First-principles data

monoclinic BaPS<sub>3</sub> (P2<sub>1</sub>/c), Ge<sub>P</sub> center, 25% Ge
functional: PBEsol0
calculated largest energy gap near the Fermi level: 2.966 eV
calculated energy gap between occupied and unoccupied states: 1.196 eV
max. atomic spin moment m<sub>s</sub>: 0.099 μ_B
experiment: undoped BaPS3 (P21/c): band gap = 4.3 eV (powder, 295 K, UV-vis diffuse reflectance)